{"formula": "Ag2InGa4", "sg": "C2/m", "xc": "PET-MAD-S 1.6 (machine-learned potential)", "volume [Å^3/atom]": 19}
{"formula": "Ti2S2SeTe", "sg": "Cm", "xc": "r²SCAN+rVV10", "volume [Å^3/atom]": 22}
{"formula": "AuIn2", "sg": "No. 62", "case": "-2% (010) biaxial strain", "xc": "PET-MAD-S 1.6 (machine-learned potential)", "volume [Å^3/atom]": 22, "experiment": "unstrained AuIn2 (Fm-3m): volume 22.91 Å³/atom (diffraction)"}
{"formula": "Co2NiIr2Al5", "sg": "No. 1", "case": "chemically ordered, P1", "xc": "PBEsol", "volume [Å^3/atom]": 12}